Simulation summary

Formula; Space group; Case; expt.; Method; Remark; Result
Pd3Cu2; R-3m; at 8 GPa; -; DFT (LDA); -; density of states N(E) averaged over approximately E_F ± 0.2 eV 0.886 states/eV per atom
RbKCaSnO4; P2/m; -3% biaxial strain in the (001) plane; -; DFT-PBEsol; without LO-TO splitting; maximum zone-center phonon frequency (no LO-TO splitting) 531 1/cm
CaGa2S2Te2; C2; -; -; DFT-PBEsol; -; "wavenumber of the lowest-lying optical phonon at the Brillouin zone centre (negative if imaginary) 43.73 1/cm; ⟨ε_∞⟩ 6.816; polarization-averaged long-wavelength refractive index 2.611"
TiPd3Au2; Cmmm; -; -; DFT-HSE06; -; wavenumber of the lowest-lying optical phonon at the Brillouin zone centre (negative if imaginary) 82.55 1/cm
TiMo; I4/mmm; on the lattice of TiNb; -; DFT (LDA); -; density of states N(E) averaged over approximately E_F ± 0.2 eV 1.499 states/eV per atom
CuCN; P6mm; -; CuCN (phase not stated): formation enthalpy 96.2 kJ/mol, or 0.332 eV/atom (298 K); RPA@r2SCAN; -; ΔH_f 0.4 eV atom⁻¹
Ba2SrPbSe4; P2/m; +2.25% biaxial strain in the (001) plane, other dimensions held; -; DFT-r2SCAN; without LO-TO splitting; maximum zone-center phonon frequency (no LO-TO splitting) 136 1/cm
Ba2MgCu; R3m; -; -; DFT-r2SCAN; -; ΔH_f 0.0 eV atom⁻¹
Ba2CaS3; Immm; -; -; DFT-PBEsol; -; "hole conductivity effective mass (directional harmonic mean) 0.552 m0; G_H 28.45 GPa; aggregate Young's modulus Y (VRH) 71.57 GPa; ν_VRH 0.258; speed of sound (longitudinal, polycrystalline) 4.684 km/s"
MgAgSeSO6; Cm; -; -; DFT-r2SCAN; -; V/N 14 Å^3/atom
ThSi2-type YSi2; I41/amd; -; YSi2 (P6/mmm): volume 17.53 Å³/atom (diffraction); DFT-PBEsol; -; V/N 19 Å^3/atom
Si3CGe2; I-4m2; -1.2% uniaxial strain along [110]; -; DFT (LDA); -; V/N 16 Å^3/atom
W2Mo; Fmmm; -; -; DFT-r2SCAN; -; V/N 16 Å^3/atom
hcp V; -; -; -; GAM; -; "density of states N(E) averaged over approximately E_F ± 0.2 eV 1.925 states/eV per atom; mean carrier speed at the Fermi energy 2.849 10⁵ m/s; total energy with respect to the body-centered cubic phase 261.9 meV/atom"
SnSi3Ge4; R3m; -; -; HISS+SOC; -; calculated band-gap energy 0.5 eV
TiPt2S2Se4; P3m1; -1.5% biaxial strain in the (0001) plane, other dimensions held; -; GFN1-xTB (tight binding); "doubtful: it relaxed to a cell whose proportions differ from the given one's by over 8%; without LO-TO splitting"; maximum zone-center phonon frequency (no LO-TO splitting) 282 1/cm